First-principles data

Task: estimate the BEEF-vdW result for RuPt4NiAl4 (Amm2).
Answer: formation energy from the elements -0.6 eV/atom

Task: estimate the SOGGA result for Cd8Te3Se5 (Cm).
Answer: computed band-gap energy 0.4 eV

Task: estimate the DFT-r2SCAN result for La2Sc4Bi2S (Cm).
Answer: ⟨dNN⟩ (Bi site, 8-fold coordination) 3.155 Å

Task: estimate the evGW@r²SCAN result for CdBeSeTe (R3m).
Answer: computed band-gap energy 1.7 eV

Q: What does DFT-HSE06 give for kotulskite (PdTe) (P63/mmc) (+1.12% shear strain between [1-100] and [0001])?
A: The computed band-gap energy is 0.0 eV.
Experiment gives unstrained PdTe (NiAs type, P63/mmc) a band gap of 0 eV (a metal, no gap).

Q: What does DFT-PBEsol give for MgTi3Ir2NiIn2 (Amm2)?
A: The DOS near EF (about ±0.2 eV) is 0.529 states/eV per atom, the VRH shear modulus G is 60.83 GPa, the Young's modulus (Voigt–Reuss–Hill average) is 161.1 GPa, the polycrystalline Poisson's ratio ν (Hill average) is 0.324, the aggregate compressional wave velocity VP is 4.906 km s⁻¹ and the transverse acoustic velocity vT in polycrystalline form is 2.504 km s⁻¹.

Q: What does r²SCAN+D3(BJ) give for C6H14AgN4O12 (P-1) (-1% biaxial strain in the (001) plane) (remark: doubtful: the average over energy may be far from the value at the Fermi level itself, and can even change the other way)?
A: The DOS near EF (about ±0.4 eV) is 0.083 states/eV per atom.

Q: What does DFT-HSE06 give for Li2MgCdAs2 (P-4m2)?
A: The formation energy from the elements is -0.7 eV/atom.

Task: estimate the DFT-r2SCAN result for FeAlSi2 (Cmcm).
Answer: formation energy from the elements -0.2 eV/atom

Q: What does DFT-r2SCAN give for Ti4CN3 (Cmmm)?
A: The DOS near EF (about ±0.2 eV) is 0.362 states/eV per atom.

Q: What does DFT-PBEsol give for Hf2Zr2Al3 (P6/mmm) (-1% biaxial strain in the (0001) plane)?
A: The atomic volume is 19 Å^3/atom.

Q: What does DFT-PBEsol give for LaSrO2Br (I4mm)?
A: The elastic stiffness coefficient c33 is 47.70 GPa, the elastic stiffness coefficient c44 is 0.51 GPa and the polycrystalline Poisson's ratio ν (Hill average) is 0.363.

Q: What does DFT-r2SCAN give for Pb5S2SeTe2 (I4mm)?
A: The computed band-gap energy is 0.9 eV.

Task: estimate the rev-vdW-DF2 result for FeGeO2 (P4/nmm) (remark: not the ground state).
Answer: atomic volume 14 Å^3/atom

Task: estimate the DFT-r2SCAN result for sulfuric anhydride (SO3) (R-3c).
Answer: atomic volume 8 Å^3/atom
As measured, SO3 (Pna21) has a volume of 14.34 Å³/atom (diffraction).

Q: What does DFT-r2SCAN give for YCr2AlO6 (R3) (R3 order with 62% unlike pairs) (remark: not the ground state)?
A: The total magnetic moment per atom is 0.6 μB/atom.

Q: What does DFT-HSE06 give for L12 Ni3Fe?
A: The atomic volume is 11 Å^3/atom.
When Ni3Fe (Pm-3m) is measured, the volume is 11.14 Å³/atom (diffraction).

Q: What does r²SCAN+SOC give for IrCuAl2 (Cmme) (at 1.5 GPa)?
A: The atomic volume is 13 Å^3/atom.

Task: estimate the DFT-r2SCAN result for Au2Al3 (P-3m1).
Answer: DOS near EF (about ±0.2 eV) 0.260 states/eV per atom

Q: What does GW (G₀W₀@PBE) give for CaBrCl (Cmmm)?
A: The computed minimum vertical band gap is 7.722 eV.

Q: What does DFT-HSE06 give for KYIn2Cl6 (R3) (R3 order with 100% unlike pairs)?
A: The computed band-gap energy is 4.7 eV.

Task: estimate the MS-PBEl result for CoAl5 (P-3m1) (on the lattice of PtAl5).
Answer: DOS near EF (about ±0.2 eV) 0.471 states/eV per atom, degree of spin polarisation around EF -25.63 % and largest on-site spin moment 0.938 μ_B

Task: estimate the MACE-MPA-0 (machine-learned potential) result for HfCoPdIn (P-43m).
Answer: atomic volume 17 Å^3/atom

Q: What does r²SCAN+D3(BJ) give for C3BrN (P21/m) (at 8 GPa)?
A: The conduction-band effective mass is 0.71 m_e.

Task: estimate the PET-OMAD-S+D3(BJ) (machine-learned potential) result for CH3F2NOS (P-1) (at 1 GPa).
Answer: lowest zone-center optical phonon frequency (negative if imaginary) 64.63 1/cm

Task: estimate the DFT-PBEsol result for Li3VSSe3 (R3m).
Answer: ε(0) 5

Task: estimate the DFT-r2SCAN result for Lu2ScAlO6 (C2/m) (+3% uniaxial strain along [010], other dimensions held).
Answer: orientationally averaged effective hole mass (harmonic average) 1.398 m_e, elastic strain energy 9.900 meV/atom and σ_uniaxial (tensile > 0) 9.205 GPa

Q: What does DFT-HSE06 give for Sr2RuAlO6 (Fm-3m) (remark: not the ground state)?
A: The total magnetic moment per atom is 0.3 μB/atom.

Task: estimate the BEEF-vdW result for Sc2MnCuSi4 (Amm2) (+1.2% biaxial strain in the (001) plane).
Answer: DOS near EF (about ±0.2 eV) 0.512 states/eV per atom, elastic strain energy 3.730 meV/atom and direction-averaged in-plane stress σip (positive for tension) 3.536 GPa

Task: estimate the r²SCAN+rVV10 result for W2VSnSe8 (P3m1).
Answer: total magnetic moment per atom 0.1 μB/atom

Task: estimate the DFT-PBEsol result for Ag3BiSe4 (I-42m) (+2.4% biaxial strain in the (001) plane, other dimensions held).
Answer: DOS near EF (about ±0.2 eV) 0.641 states/eV per atom, elastic strain energy 10.47 meV/atom and direction-averaged in-plane stress σip (positive for tension) 2.430 GPa

Task: estimate the PBE+U result for KNi3F10 (I-42m).
Answer: formation energy from the elements -1.8 eV/atom